formula & symmetry & case & method & remark & result & experimental value \\
\hline
In4 Sc5 Sn1 & P4/mmm & - & PET-OMAD-S (machine-learned potential) & - & second-order elastic constant C$_{44}$ 50.72 GPa; ν (Hill average) 0.275; polycrystalline longitudinal sound velocity 4.381 km s⁻¹; shear sound speed (polycrystalline) 2.441 km s⁻¹; Debye temperature (elastic) 290.6 K & - \\
arsenic(V) chloride & P2$_1$/c & constrained to the SbCl$_5$ lattice & optPBE-vdW & doubtful & directionally averaged hole effective mass (harmonic mean) 4.878 m_e & - \\
bismuth sulphide & P31c & ε$_{biax}$ = +0.8% in the (0001) plane & DFT (PBEsol) & - & CBM effective mass 0.22 m_e & Bi2S3 (Pnma): electron mass 0.76 m_e (polycrystal, 3.4e+19 carriers per cm³, 295 K) \\
S2 Se4 Ta2 Ti1 & P3m1 & - & MS2 & - & reflectivity at 589 nm 26.08 %; 589 nm refractive index 2.957; imaginary refractive index (589 nm) 0.586; 193 nm refractive index 1.799; imaginary refractive index (193 nm) 2.091 & - \\
As4 Be1 Mg1 Si2 & I$\bar{4}$ & ε$_{biax}$ = -1% in the (001) plane & HSE06 hybrid DFT & - & CBM effective mass 0.34 m_e & - \\
F2 Li2 S1 Sr2 Te1 & P4mm & - & DFT-LDA & - & directionally averaged hole effective mass (harmonic mean) 0.675 m_e & - \\
Co1 Mn2 Si1 & F$\bar{4}$3m & - & rSCAN & - & volume per atom 12.2 Å³ per atom & - \\
Al4 V1 & Im$\bar{3}$m & - & DFT (PBEsol) & - & bulk modulus B$_0$ 79 GPa & - \\
Sn4S3Se & Amm2 & - & r2SCAN+rVV10 & - & volumetric mass density 5.482 g cm⁻³; mean nearest-neighbor separation 2.607 Å; lattice constant a 8.226 Å; cell parameter along the b axis 4.115 Å; c-axis lattice parameter 11.63 Å; average distance from the Sn site to its 5 nearest neighbors 2.860 Å & - \\
In2 Zn1 & Fm$\bar{3}$m & - & HSE06 hybrid DFT & - & ν (Hill average) 0.356; polycrystalline longitudinal sound velocity 3.018 km s⁻¹; shear sound speed (polycrystalline) 1.427 km s⁻¹; Debye temperature (elastic) 165.8 K & - \\
Sc3MnPd4 & P4/mmm & - & MACE-MPA-0 (machine-learned potential) & - & min. optical phonon freq. at Γ (imag. as negative) 59.82 1/cm & - \\
Al4 Ga4 S4 Se1 Te3 & P3m1 & uniaxial [11$\bar{2}$0] strain of -3% & r2SCAN+D3(BJ) & - & strain-induced change in total energy 6.873 meV atom⁻¹; uniaxial stress (tension positive) -2.918 GPa & - \\
Cd5 S5 Se1 Sn1 & P3m1 & - & MACE-MPA-0 (machine-learned potential) & - & volume per atom 21.9 Å³ per atom & - \\
ZnPd2In & P4/mmm & - & DFT (PBEsol) & - & volume per atom 15.4 Å³ per atom & - \\
Cl4 H2 Pb2 & P2$_1$/c & - & r2SCAN+rVV10 & - & CBM effective mass 0.92 m_e & - \\
cupric selenide & R3m & - & r2SCAN meta-GGA & - & volume per atom 20.2 Å³ per atom & CuSe (P63/mmc): volume 19.31 Å³/atom (diffraction) \\
BaGa2B2Se7 & R32 & - & TM & - & CBM effective mass 0.61 m_e & - \\
MoO3 & Cmcm & +0.8% biaxial strain in the (100) plane & DFT-LDA & - & volume per atom 12.1 Å³ per atom & unstrained MoO3 (Pnma): volume 12.69 Å³/atom (diffraction) \\
GaAl4P4Bi & R3m & - & HSE06 hybrid DFT & - & calculated band-gap energy 0.00 eV & - \\
Al1 B4 Mn2 Ta1 & Pmmm & - & r2SCAN meta-GGA & - & near-Fermi-level density of states (DOS, window half-width ≈ 0.2 eV) 0.442 states/eV per atom; spin polarisation near the Fermi level -61.13 %; Hill shear modulus 140.4 GPa; E$_{Hill}$ 343.4 GPa; maximum local spin moment 2.451 μB; ν (Hill average) 0.223 & - \\
Fe5Ga & C2/m & spins ferromagnetic & HSE06 hybrid DFT & - & calculated band-gap energy 0.00 eV & - \\
Ag3 La1 O4 & Pm$\bar{3}$n & - & PBEsol+SOC & - & calculated band-gap energy 0.00 eV & - \\
C$_6$H$_{10}$BrNPbS$_2$ & P$\bar{1}$ & - & vdW-DF3-opt1 & - & directionally averaged hole effective mass (harmonic mean) 2.692 m_e & - \\
S3 Se1 V1 Zr1 & Pm & uniaxial [010] strain of +1.5% & PBEsol+DMFT & - & largest paramagnetic-state d-shell local moment at long times 1.053 μB; largest equal-time local magnetic moment of any d shell 1.951 μB; mass enhancement factor 1.929 & - \\
Fe3Pd3Pt2Ni2 & Pm & - & r2SCAN-L & - & near-Fermi-level density of states (DOS, window half-width ≈ 0.2 eV) 0.858 states/eV per atom; spin polarisation near the Fermi level -59.21 %; maximum local spin moment 3.044 μB & - \\
Zr4S4Se3Te & P3m1 & - & rev-vdW-DF2 & - & formation energy from the elements -1.48 eV/atom & - \\
PdAuAg2Sn6 & P2 & - & SCAN+rVV10 & - & near-Fermi-level density of states (DOS, window half-width ≈ 0.2 eV) 0.374 states/eV per atom & - \\
AgAlSe2 & Pna21 & on the lattice of AgAlS2 & DD-RSH-CAM & doubtful: a control may not isolate what it is meant to, or may not be quite as described & calculated minimum direct energy gap 3.464 eV & unstrained AgAlSe2 (chalcopyrite, I-42d): band gap 2.55 eV \\
Fe3 Ru1 Zn4 & P4/mmm & - & DFT (PBEsol) & without LO-TO splitting & top zone-centre optical mode 268 1/cm & - \\
Dy1 F2 Ga1 H4 & I4/mmm & - & SevenNet-0 (machine-learned potential) & without LO-TO splitting & top zone-centre optical mode 2196 1/cm & - \\
Ga2 Pt1 Si1 Sr1 & I4mm & at p = 2.5 GPa & DFT-LDA & - & near-Fermi-level density of states (DOS, window half-width ≈ 0.2 eV) 0.391 states/eV per atom & - \\
C$_4$H$_6$I$_2$N$_2$Zn & Cmcm & at p = 4 GPa & MS1 & - & CBM effective mass 1.41 m_e & - \\